DFT results

With optB86b-vdW, we obtain for InLaMgSc [Imm2] a density of states within about 0.4 eV of the Fermi energy of 0.829 states/eV per atom.

With r²SCAN, we obtain for Mg3Se5Sn2 [R-3m] a density of 4.995 g/cm3, an average nearest-neighbor distance of 2.817 Å, a unit-cell edge length a of 4.025 Å, a unit-cell edge length c of 50.13 Å and a mean Sn-site bond distance (CN = 6) of 2.999 Å.

Calculations on Cu3LiO2 [P2] with MGGAC yield an effective mass of electrons of 1.13 m_e.

With DFT-LDA, we obtain for GaLi2ScTe4 [I-4] a cell volume per atom of 30 Å³ per atom.

Calculations on Br2ISc [C2/m] with HSE yield a calculated bandgap of 0.6 eV.

Calculations on HfPdAgAl [F-43m] (at 10 GPa) with r²SCAN yield a calculated bandgap of 0.0 eV.

With PBEsol+DMFT, we obtain for Br2Cl2MoO [P1] a maximum long-time d-shell magnetic moment in the paramagnetic phase of 0.000 Bohr magnetons and an instantaneous d-shell moment (maximum over sites) of 1.670 Bohr magnetons.

With PET-OMat-S+D3(BJ) (machine-learned potential), we obtain for KLaTe2 [R-3m] a cell volume per atom of 38 Å³ per atom. Experimentally, it has a volume of 38.36 Å³/atom (diffraction).

Calculations on Ni2CuSn [I4/mmm] (-2% biaxial strain in the (001) plane) with PET-MAD-S 1.6 (machine-learned potential) yield a cell volume per atom of 13 Å³ per atom. As measured, unstrained Ni2CuSn (Fm-3m) has a volume of 13.05 Å³/atom (diffraction).

With DD-RSH-CAM, we obtain for IO6PtRb [P312] (fixed KPtO6I cell) a calculated direct band gap of 5.786 eV.

Calculations on AlN5Sc4 [I4/m] with HISS+SOC yield a cell volume per atom of 11 Å³ per atom.

With r²SCAN, we obtain for AsIn4N2P [I-4] (-1.5% isotropic strain within the (001) plane) (remark: without LO-TO splitting) a top zone-centre optical mode of 522 1/cm.

Calculations on Al3GaN2P2 [P3m1] (+1.5% isotropic strain within the (0001) plane) with MACE-MPA-0 (machine-learned potential) yield a frequency of the lowest Γ-point optical mode (negative values denote imaginary frequencies) of 85.74 1/cm.

With rSCAN, we obtain for MgPbSSe [I4_1md] (fixed MgCdSeS cell) a calculated bandgap of 0.8 eV.

Calculations on BaSrWAlO6 [F-43m] with WC yield a density of states within about 0.4 eV of the Fermi energy of 0.430 states/eV per atom and an excess enthalpy over a mechanical mixture of Fm-3m Ba2WAlO6 and Fm-3m Sr2WAlO6 of 8.154 meV per atom.

With PET-OMat-S+D3(BJ) (machine-learned potential), we obtain for CsKBe2Br6 [Cm] a B_0 of 12 GPa.

Calculations on Fe3Ga2Ni3 [Fmmm] with DFT-LDA yield a net magnetization of 1.0 μB/atom.

With HSE, we obtain for AgBO2 [C2/m] an effective mass of electrons of 0.71 m_e.

With GGA-PBEsol, we obtain for LiSbTe2 [P4mm] (remark: doubtful: the cell is unstable against strain in DFT) a c11 of 76.93 GPa, a c12 of 35.42 GPa, a c13 of 13.65 GPa, a c33 of 44.42 GPa and a c44 of -37.84 GPa.

With PBEsol+D3(BJ), we obtain for MgSeTeZn [Cc] (remark: doubtful: it includes the strain energy of another functional's geometry) an excess enthalpy over a mechanical mixture of I-42d Zn2SeTe and I-42d Mg2SeTe of 9.804 meV per atom.

With GGA-PBEsol, we obtain for KSc2FeO6 [R-3] a frequency of the lowest Γ-point optical mode (negative values denote imaginary frequencies) of 26.83 1/cm.

With DFT-LDA, we obtain for As2CdSi [P-4m2] a frequency of the lowest Γ-point optical mode (negative values denote imaginary frequencies) of 49.20 1/cm.

With DFT-LDA, we obtain for MgS [P4/nmm] a cell volume per atom of 19 Å³ per atom. As measured, MgS (Fm-3m) has a volume of 17.61 Å³/atom (diffraction).

With GGA-PBEsol, we obtain for Ba2OTe [P4/mmm] a cell volume per atom of 34 Å³ per atom. Experiment gives Ba2OTe (P4/nmm) a volume of 31.49 Å³/atom (200 K, diffraction).